First-principles data

Crystal  Symmetry  Case  Method  Atomic volume [Å³ per atom]  experiment
orthorhombic Ru9Nb2Ta  Cmmm  -  PET-OMat-S (machine-learned potential)  15  -
rhombohedral GaIn3PAs3  R3m  +3% uniaxial strain along [11-20]  PW91  28  -
tetragonal SnPb3Te4  P4/mmm  -  SevenNet-0 (machine-learned potential)  35  -
HfZrSi2O8  I-4m2  +1% biaxial strain in the (110) plane  PET-OMat-S (machine-learned potential)  11  -
hexagonal WTaS4  P-6m2  +1.5% biaxial strain in the (0001) plane  PBE+D3(BJ)  19  -
monoclinic NbTaLi2N4  C2/m  -  GGA-PBE  11  -
rhombohedral InCd2Ag4Pd  R-3m  at 1.5 GPa  PET-OMat-S (machine-learned potential)  19  -
orthorhombic AuK2As  Cmcm  -2% biaxial strain in the (001) plane  GGA-PBEsol  28  -
orthorhombic Fe6Cr2P3  Pmmn  -  GGA-PBE  11  -
δ′-dititanium nitride  -  at 7.5 GPa  GGA-PBEsol  12  Ti2N (I41/amd) at ambient pressure: volume = 12.58 Å³/atom (diffraction)
Ti3P-type Ta3Si  -  -0.8% uniaxial strain along [001]  GGA-PBEsol  16  -
chalcopyrite AgAlSe2  I-42d  -1.5% biaxial strain in the (110) plane  PBE+D3(BJ)  24  unstrained AgAlSe2 (I-42d): volume = 23.83 Å³/atom (diffraction)
BaSrTi2O6  R3m  -3% biaxial strain in the (0001) plane  PET-MAD-S 1.6 (machine-learned potential)  12  -
beta-zirconium  Im-3m  -  revTPSS  22  volume = 23.72 Å³/atom (diffraction)
orthorhombic ordered Mg0.5Zn0.5O  Pmn2_1  -2.4% uniaxial strain along [001]  r2SCAN+rVV10  12  -
Ca2Bi2Se5  P-3m1  -  rev-vdW-DF2  28  -
α-Sn  Fd-3m  -  WC  35  volume = 34.19 Å³/atom (diffraction)
monoclinic WTa3Hf2C6  Cm  -  GGA-PBE  11  -
orthorhombic ordered Sn0.25Ge0.75Te  Cmmm  -  GGA-PBE  29  -
Zr5SiN8  I-4  -  GGA-PBE  14  -
h-BN-type magnesium oxide  -  -  r²SCAN  11  MgO (Fm-3m): volume = 9.44 Å³/atom (diffraction)
orthorhombic Al3P2As  Imm2  -  DFT-LDA  21  -
trigonal ordered WS1.5Se0.5  P3m1  -  GFN1-xTB (tight binding)  17  -
tetragonal NiPd2Si6  I4/mmm  -  GGA-PBEsol  15  -
W2SO9  Cmmm  at 6 GPa  GGA-PBE  13  -
cubic Sn5C3  P-43m  -  PET-OMat-S (machine-learned potential)  21  -
trigonal TiSi3C4  P3m1  -  PET-OMat-S (machine-learned potential)  11  -
rhombohedral Sn2CdZnO6  R3  -  GGA-PBEsol  12  -
tetragonal CSi3  P-4m2  -  DFT-LDA  14  -
hexagonal Ti6SeS5  P-6m2  -0.75% biaxial strain in the (0001) plane  PET-OMat-S (machine-learned potential)  15  -
orthorhombic Sn2PtPd  Pmn2_1  -  revPBE  21  -
trigonal Ti2PbSiO8  P3m1  at 2 GPa  r²SCAN  24  -